DFT results

| crystal | space group | system | theory | remark | result | experiment |
|---|---|---|---|---|---|---|
| MnP4 | Cc | Ru substituting for Mn (site 2 of 2), 1 in 8 | DFT-PBEsol | - | net spin moment of the cell 1 μB; largest spin moment on one atom 0.574 μB | - |
| tetragonal HfO₃Sr | #140 | Ta replacing Hf (Ta(Hf)), 25% Ta substitution | r²SCANh | doubtful: the cells may be in different spin or electronic states, so their differences needn't come from the stated change | calculated widest gap near the Fermi level 4.547 eV | undoped HfO3Sr (cubic perovskite, Pm-3m): band gap = 6.1 eV |
| AuBa₂Cu | #225 | - | PET-OMAD-S (machine-learned potential) | - | formation energy -0.22 eV/atom | - |
| GeLa₂Ru₂Si | #99 | - | r²SCAN+SOC | - | density of states within about 0.4 eV of the Fermi level 0.663 states/eV per atom | - |
| Co2CuSn4 | R-3m | (10-11) surface, 10.5 Å film | vdW-DF-C09 | - | density of states within about 0.2 eV of the Fermi level 0.847 states/eV per atom | - |
| Ba₂HN | #164 | - | DFT-r2SCAN | - | volume 23.0 Å³/atom | Ba2HN (R-3m): volume = 23.97 Å³/atom (293 K, diffraction) |
| CdHgTe2 | P21/c | sheet, 2 layers | rVV10 | - | cleavage energy 0.45 J/m2 | - |
| Cd₅Mg₃S₈ | #160 | neutral Mg-site vacancy (V(Mg)) (site 2 of 3), 48-atom cell, chemical potentials of the pure elements | DFT-r2SCAN | - | formation energy 6.46 eV | - |
| Y3Sc2AlN6 | C2/m | neutral Y vacancy (site 1 of 2), 36-atom cell | DFT-HSE06 | doubtful: the moment doesn't fit the electron count, so bands are partly filled on this k-mesh | calculated widest gap near the Fermi level 0.951 eV; calculated gap between filled and empty levels 0.000 eV; net spin moment of the cell 2 μB; largest spin moment on one atom 0.443 μB | - |
| Ag₄Se₅Sn₂ | #2 | P replacing Se (P(Se)) (next to 6 Sn), 1 out of 15 | DFT-r2SCAN | - | lattice constant a 4.155 Å; lattice constant b 4.147 Å; lattice constant c 18.42 Å; mean distance from the doped site to its 6 nearest neighbours 2.832 Å; change in volume per atom -1.859 % | - |
| C₂Ga₂TaV₃ | #156 | (11-20) face, 4.4 Å thick | DFT-PBEsol | - | work function 4.02 eV | - |
| Al4NP3 | R3m | (11-20) surface, 7.4 Å film | BEEF-vdW | doubtful: it includes the strain energy of another functional's geometry | surface energy 0.63 J/m2 | - |
| cubic CaSiO3 perovskite | Pm-3m | Re substituting for Ca, 1 in 7 | DFT-r2SCAN | - | net spin moment of the cell 5 μB | - |
| Mo₆P₄Zr | #187 | - | AM05 | doubtful: it includes the strain energy of another functional's geometry | formation energy -0.68 eV/atom | - |
| NbPRu | #62 | - | DFT-r2SCAN | - | density of states within about 0.4 eV of the Fermi level 0.368 states/eV per atom | - |
| Ba6IrPt2 | R-3 | La substituting for Ba, 1 in 24 | DFT-HSE06 | - | density of states within about 0.4 eV of the Fermi level 0.559 states/eV per atom | - |
| CuO₃V | #8 | (010) face, 11.0 Å thick | DFT-r2SCAN | doubtful: it includes the strain energy of another functional's geometry | surface energy 0.95 J/m2 | - |
| Ru4Ir | P-6m2 | Co substituting for Ru (site 4 of 5), 4.17% Co | DFT-r2SCAN | - | density of states within about 0.4 eV of the Fermi level 0.836 states/eV per atom | - |
| CdAs2 | I4122 | Li substituting for Cd, 1 in 8 | DFT-PBEsol | - | substitution energy -0.19 eV | - |
| Cr23C6-type B₆Co₂₃ | - | - | r²SCAN+rVV10 | - | density of states within about 0.4 eV of the Fermi level 0.906 states/eV per atom; spin polarisation near the Fermi level -61.75 %; largest spin moment on one atom 2.230 μB | - |
| SiTaZr | #139 | (001) face, 21.9 Å thick | HSE03 | - | calculated band gap 0.00 eV | - |
| TiTa2Nb5C4 | P3m1 | - | DFT-r2SCAN | - | lattice constant a 3.115 Å; lattice constant c 19.85 Å | - |
| YZrP2 | R-3m | neutral P interstitial, 28-atom cell, from the pure elements | DFT (LDA) | doubtful: it includes the strain energy of another functional's geometry | formation energy 2.60 eV | - |
| NiTe | #87 | (100) face, 9.0 Å thick | DFT-PBEsol | - | work function 4.51 eV | - |